Ir₂CuAl₄ in R3̄m | HISS | N(E) within ~0.2 eV of EF: 0.150 states/eV per atom
Sc3VO4Br4 in Fmm2, at 3 GPa | r²SCAN+D3(BJ) | net spin moment: 0.2 μ_B/atom
YHfZr2 in Cmmm | optB86b-vdW | N(E) within ~0.2 eV of EF: 1.478 states/eV per atom | avg. Fermi velocity vF: 3.865 10⁵ m/s
Pd3Pt2AuIn6 in Immm | optPBE-vdW | volume: 19 A^3/atom
CsRbLi3I5 in Cm | GW (G0W0@r²SCAN) | calculated bandgap energy: 6.1 eV
MgCd₂S₃ in P3m1, -3% biaxial strain in the (0001) plane, other dimensions held | DFT-PBEsol | calculated direct gap Eg,dir: 1.487 eV
PtGe₂ in Fm3̄m, on the lattice of PtSn2 | DFT-PBEsol (remark: doubtful) | avg. Fermi velocity vF: 7.131 10⁵ m/s
AlBN2 in Pmc21, -2.4% biaxial strain in the (100) plane | optPBE-vdW | strain energy: 19.79 meV atom⁻¹ | mean biaxial stress (tension positive): -16.18 GPa
AuCd₂AlSe₄ in I4̄2m | N12 | lowest zone-centre optic mode frequency (negative when imaginary): 14.81 cm-1
Mg₃Ir₂Cu in Cmmm | DFT (LDA) | N(E) within ~0.2 eV of EF: 0.240 states/eV per atom
Pd₃Mg in R3̄m | PET-MAD-S 1.6 (machine-learned potential) | volume: 15 A^3/atom
Sr₄Li₃AgAs₄ in Imm2 | MS1 (remark: doubtful: it includes the strain energy of another functional's geometry) | ΔEf: -1.0 eV per atom
MgSnTe₂ in P3m1 | DFT-r2SCAN | ΔEf: -0.6 eV per atom
CsRbHfCl₂I₄ in Cm | DFT-PBEsol | highest Γ-point phonon frequency of the simulation cell: 291.0 cm-1 | excess enthalpy over a mechanical mixture of C2/m Rb₂HfCl₂I₄ and C2/m Cs₂HfCl₂I₄: 1.092 meV atom⁻¹
Sc₂Se in P3̄m1 | DFT-PBEsol | basal-plane resistivity due to electron-phonon scattering at room temperature: 72.03 micro-ohm cm | 300 K lattice-scattering resistivity along c: 65.15 micro-ohm cm | total EPC strength λ: 0.283 | mean free path of electrons at room temperature: 3.214 nm
BeCdGe2As4 in I-4, +2% uniaxial strain along [001], other dimensions held | DFT-r2SCAN | calculated direct gap Eg,dir: 0.573 eV
Hf₄VRu in P4/mmm | SevenNet-0 (machine-learned potential) (remark: not the ground state) | ΔEf: -0.2 eV per atom
Ta₅Ru in Cmmm, +4.5% uniaxial strain along [100], other dimensions held | DFT-r2SCAN (remark: without LO-TO splitting) | top zone-centre optical mode: 185 cm-1
SnGeTiO₆ in P312 | rigid-ion Morse (force field) | elastic constant C44: 132.2 GPa | polycrystalline Poisson's ratio ν (Hill average): 0.259 | polycrystalline P-wave velocity: 8.229 km s⁻¹ | transverse elastic wave velocity in the polycrystal: 4.692 km s⁻¹ | θD^el: 706.8 K
LaAl in Pm-3m | vdW-DF-C09 | ΔEf: -0.3 eV per atom
AlRuGa in Pmmm | LAK | volume: 17 A^3/atom
PtS in P42/mmc, -0.8% biaxial strain in the (110) plane | SCAN+rVV10 | strain energy: 1.149 meV atom⁻¹ | mean biaxial stress (tension positive): -1.288 GPa
Pb₂TiF₈ in C2/m | DFT (LDA) | lowest zone-centre optic mode frequency (negative when imaginary): 64.44 cm-1
MoAs₂ in P6₃/mmc | AM05 | volume: 19 A^3/atom; vs experiment: MoAs2 (C2): volume = 16.77 Å³/atom (diffraction)
GaAl₂N₃ in P6₃mc, at 12 GPa | DFT-r2SCAN | lowest zone-centre optic mode frequency (negative when imaginary): 86.64 cm-1 | mean κ_lat (T = 300 K): 200.1 W/(m·K) | in-plane (⊥ c) lattice thermal conductivity at room temperature: 242.6 W/(m·K) | lattice contribution to the c-axis thermal conductivity at room temperature: 115.0 W/(m·K) | direction-averaged lattice contribution to the thermal conductivity at room temperature with every element isotopically pure: 212.5 W/(m·K)
SrAg₂AlGe in C2 | DFT-r2SCAN | N(E) within ~0.4 eV of EF: 0.354 states/eV per atom | highest Γ-point phonon frequency of the simulation cell: 266.6 cm-1
SrAg₂Se₂ in P3̄m1 | DFT-HSE06 | compression modulus: 50 GPa
CdPb₅S₂Se₄ in P1 | DFT-r2SCAN | ΔEf: -0.7 eV per atom
Ti4BN3 in Pm-3m | DFT-r2SCAN (remark: without LO-TO splitting) | top zone-centre optical mode: 659 cm-1
HfSi in Cmcm | DFT-PBEsol (remark: without LO-TO splitting) | top zone-centre optical mode: 420 cm-1
calcium titanate-type MgAl₂O₄, -0.5% uniaxial strain along [001] | DFT-r2SCAN | ε(0): 14; vs experiment: unstrained MgAl2O4 (spinel, Fd-3m): static permittivity = 8.3 (ceramic, at 9.3 GHz)
Ba₂RuZnO₆ in Fm3̄m | DFT (LDA) (remark: not the ground state) | net spin moment: 0.2 μ_B/atom